| Compound | Symmetry | System | Method | Remark | Result | expt. |
|---|---|---|---|---|---|---|
| Heusler TiCo2Sn | Fm-3m, No. 225 | - | PBEsol+DMFT | - | calculated band gap Eg 0.0 eV | - |
| silver bismuth fluoride (Ag5BiF8) | C2/m, No. 12 | - | PBEsol | - | frequency of the lowest Γ-point optical mode (negative values denote imaginary frequencies) -31.52 1/cm; mean high-frequency relative permittivity 3.851; long-wavelength index of refraction (isotropic average) 1.962 | - |
| Tl2SnSTe2 | P3m1, No. 156 | - | PET-OMAD-S (machine-learned potential) | - | elastic stiffness coefficient c44 14.98 GPa; VRH Poisson's ratio 0.369; longitudinal sound velocity vl (polycrystalline) 2.749 km/s; transverse sound velocity vt of the polycrystalline aggregate 1.254 km/s; θD^el 137.7 K | - |
| lutetium indium tin oxide (Lu2InSn3O6) | C2/m, No. 12 | (010)-plane biaxial strain: -2% | PBEsol | - | V/N 16 A^3/atom | - |
| LiTlSSe | Cc, No. 9 | - | TASK | - | me* 0.40 m0 | - |
| chalcopyrite MgSiP2 | I-42d | - | vdW-DF3-opt1 | - | formation energy per atom -0.4 eV atom⁻¹ | - |
| intermetallic RuAg | P4/mmm, No. 123 | - | PBEsol | without LO-TO splitting | ω_max(Γ) 217 1/cm | - |
| NbSnS2Se2 | P-3m1, No. 164 | - | LDA | - | V/N 21 A^3/atom | - |
| beryllium zinc sulfide (BeZn2S3) | Imm2, No. 44 | - | LDA | - | formation energy per atom -1.0 eV atom⁻¹ | - |
| La3Au3Bi2SbH3 | R3, No. 146 | - | vdW-DF2 | without LO-TO splitting | ω_max(Γ) 1326 1/cm | - |
| lithium niobite (LiNbO2) | - | ε_[11-20] = -2%, uniaxial | AM05 | - | calculated band gap Eg 1.5 eV | - |
| lithium strontium copper fluoride (LiSrCuF6) | P312, No. 149 | ε_[1-100] = +2.25%, uniaxial | SevenNet-0 (machine-learned potential) | without LO-TO splitting | ω_max(Γ) 436 1/cm | - |
| bromellite (BeO) | - | ε_[1-100] = +2%, uniaxial | PBEsol | without LO-TO splitting | ω_max(Γ) 862 1/cm | unstrained BeO (bromellite, P63mc): highest zone-centre phonon = 1097 cm⁻¹ (Raman) |
| Cu5Ga | Cmmm | - | SevenNet-0 (machine-learned potential) | - | modulus of rigidity (Hill average) 24.19 GPa; polycrystalline Young's modulus (Hill) 68.05 GPa; VRH Poisson's ratio 0.407; longitudinal sound velocity vl (polycrystalline) 4.206 km/s; transverse sound velocity vt of the polycrystalline aggregate 1.668 km/s; θD^el 243.5 K | - |
| TiRu2Ge | P4/mmm | - | PET-OMAD-S (machine-learned potential) | - | elastic stiffness coefficient c44 106.2 GPa; VRH Poisson's ratio 0.275; longitudinal sound velocity vl (polycrystalline) 6.196 km/s; transverse sound velocity vt of the polycrystalline aggregate 3.450 km/s; θD^el 479.4 K | TiRu2Ge (Fm-3m): Debye temperature = 487 K (polycrystal, calorimetric, low-temperature heat capacity) |
| intermetallic TaPd2Al | P4/mmm, No. 123 | - | HSE06 | - | θD^el 346.1 K | - |